Computed values

| formula | symmetry | case | theory | remark | result | expt. |
|---|---|---|---|---|---|---|
| tetragonal YSc₂InN₄ | P4mm, No. 99 | - | r²SCAN | - | lowest optical phonon at the zone centre (negative if imaginary) 113.2 cm⁻¹ | - |
| cubic Ge₃N₄ | I4̄3d, No. 220 | - | GGA-PBEsol | - | calculated band gap 1.58 eV | - |
| cubic perovskite LaAlO₃ | - | (001) biaxial strain, ε = +1.5% | LDA | - | volume 10.7 Å³/atom | unstrained LaAlO3 (Pm-3m): volume 11.11 Å³/atom (diffraction) |
| cubic LaB₆ | Pm3̄m, No. 221 | - | GGA-PBE | - | volume 10.3 Å³/atom | volume 10.26 Å³/atom (diffraction) |
| monoclinic W₄S₇Se | Pm, No. 6 | +0.5% uniaxial strain parallel to [010] | PBE+D3(BJ) | - | hole mass (harmonic mean over directions) 0.651 m_e; energy relative to the unstrained cell 0.272 meV/atom; uniaxial stress, positive in tension 1.151 GPa | - |
| tetragonal PbTiO₃ | P4mm, No. 99 | +0.8% uniaxial strain parallel to [110] | GGA-PBEsol | - | volume 12.5 Å³/atom | unstrained PbTiO3 (P4mm): volume 12.67 Å³/atom (158 K, diffraction) |
| Zn5SeTe4 | Imm2 | +1.5% biaxial strain in the (001) plane | r²SCAN | - | energy relative to the unstrained cell 2.571 meV/atom; mean in-plane stress, positive in tension 1.017 GPa | - |
| monoclinic H₂CdO₂ | Cm, No. 8 | -1% uniaxial strain parallel to [100] | mBJ | - | calculated smallest direct gap 4.142 eV | - |
| tetragonal CdZnSe₂ | P4̄m2, No. 115 | - | GW (G0W0 from PBEsol) | - | calculated band gap 1.53 eV | CdZnSe2 (alloy, F-43m): band gap 2.1 eV (experimental value quoted from Adachi's 2009 compilation) |
| InGaO3 | R-3 | -2.4% uniaxial strain along [1-100], other dimensions held | PET-OMat-S (machine-learned potential) | - | energy relative to the unstrained cell 6.510 meV/atom; uniaxial stress, positive in tension -7.594 GPa | - |
| monoclinic GeSi₂N₄ | P2₁/m, No. 11 | +1% uniaxial strain parallel to [010] | GFN1-xTB (tight binding) | - | volume 11.9 Å³/atom | - |
| triclinic GaAlPBi | P1, No. 1 | - | GGA-PBE | - | energy of formation -0.12 eV/atom | - |
| monoclinic GeSSe | C2, No. 5 | - | LDA | doubtful | density of states within about 0.4 eV of the Fermi level 0.276 states/eV per atom | - |
| cubic NiFe | Pm3̄m, No. 221 | under 7.5 GPa pressure | LAK | - | volume 11.6 Å³/atom | NiFe (P4/mmm) at ambient pressure: volume 11.49 Å³/atom (diffraction) |
| orthorhombic MgCd₂O₃ | Imm2, No. 44 | - | SevenNet-0 (machine-learned potential) | - | volume 15.3 Å³/atom | - |
| orthorhombic KEuPd₅Ag₅ | Cmm2, No. 35 | - | revPBE+U | - | largest spin moment on one atom 6.930 μB | - |
| In2HfSiO7 | Cm | - | GGA-PBEsol | - | density 6.120 g/cm³; mean distance to the nearest neighbour 1.832 Å; lattice constant a 6.598 Å; lattice constant b 8.814 Å; lattice constant c 5.211 Å; β of the conventional cell 101.0 ° | - |
| trigonal Cu₂GaAlO₄ | P3̄m1, No. 164 | (101̄0) biaxial strain, ε = +1.2% | GGA-PBEsol | - | volume 10.6 Å³/atom | - |
| hexagonal PtSi | P6₃mc, No. 186 | - | r²SCAN | - | volume 19.2 Å³/atom | PtSi (Pnma): volume 14.79 Å³/atom (diffraction) |
| h-ScN | P63/mmc | -3% uniaxial strain along [0001] | GGA-PBEsol | doubtful | static permittivity 22.5 | ScN (Fm-3m): static permittivity 29.5 (film, spectroscopic ellipsometry) |
| CdZnS2 | P3m1 | P3m1 order with 12% unlike pairs | LDA | - | energy relative to the P3m1 order with 25% unlike pairs -0.451 meV/atom | - |
| rhombohedral VW₂N₃ | R32, No. 155 | - | AM05 | - | density of states within about 0.2 eV of the Fermi level 0.540 states/eV per atom | - |
| rhombohedral PbSnTe₂ | R3̄m, No. 166 | - | PW91 | - | calculated band gap 0.29 eV | - |
| rhombohedral Na₂TaNbO₆ | R3, No. 146 | +0.75% shear, axes [11̄00] and [0001] | GGA-PBEsol | - | mean distance to the nearest neighbour 1.998 Å; shortest distance from Ta to its first shell of neighbours 1.913 Å; longest distance from Ta to its first shell of neighbours 2.095 Å | - |
| orthorhombic Co₂HfWO₈ | Amm2, No. 38 | - | HSE06 | not the ground state | largest spin moment on one atom 2.928 μB | - |
| tetragonal CoGa₃ | P4₂/mnm, No. 136 | -2% uniaxial strain parallel to [100] | GGA-PBE | - | calculated band gap 0.00 eV | unstrained CoGa3 (tetragonal, P42/mnm): band gap 0 eV (a metal, no gap) |
| monoclinic FeSbTe₄ | P2/m, No. 10 | - | rev-vdW-DF2 | - | volume 26.7 Å³/atom | - |
| hexagonal In₂GaAlO₆ | P6̄m2, No. 187 | under 3 GPa pressure | HSE06@PBE | - | calculated smallest direct gap 3.605 eV | - |
| RuIr3O8 | C2/m | +3% shear strain between [001] and [100] | GGA-PBE | - | calculated band gap 0.00 eV | - |
| K2LiBiCl6 | P4/mmm | - | GGA-PBEsol | - | energy of formation -1.53 eV/atom | - |
| alpha-BiF₃ | - | starting from the Fm-3m structure | B3LYP | - | calculated band gap 6.20 eV | - |
| TiSSe | P3m1 | - | vdW-DF-cx | - | volume 19.7 Å³/atom | - |